Simulation summary

vdW-DF-C09 predicts that GaAl5P6 [P31m, #157] (remark: doubtful: it includes the strain energy of another functional's geometry) has a ΔE_f of -0.55 eV per atom.

SevenNet-l3i5 (machine-learned potential) predicts that Ge7Si [R3] has a ΔE_f of 0.11 eV per atom.

MACE-MPA-0 (machine-learned potential) gives TiSi2O6 [C222] (C222 order with 33% unlike pairs) a ΔE_f of -3.01 eV per atom.

AM05 gives Bi2Sn6AuNi [C2, #5] (remark: doubtful: it includes the strain energy of another functional's geometry) a ΔE_f of -0.10 eV per atom.

rVV10 predicts that Ta3WSe4Te4 [P3m1, #156] has a ΔE_f of -0.37 eV per atom.

DFT-PBEsol gives YNaF4 [R-3m, #166] a ΔE_f of -3.68 eV per atom. When YNaF4 (alloy, P-6) is measured, the formation enthalpy is -2311 kJ/mol, or -3.992 eV/atom (298 K, oxide melt solution calorimetry).

DFT-PBEsol gives β-Zr2N2S a ΔE_f of -1.84 eV per atom.

WC gives ordered VGe0.5Sn0.5 [P3m1, #156] (remark: doubtful: it includes the strain energy of another functional's geometry) a ΔE_f of 0.56 eV per atom.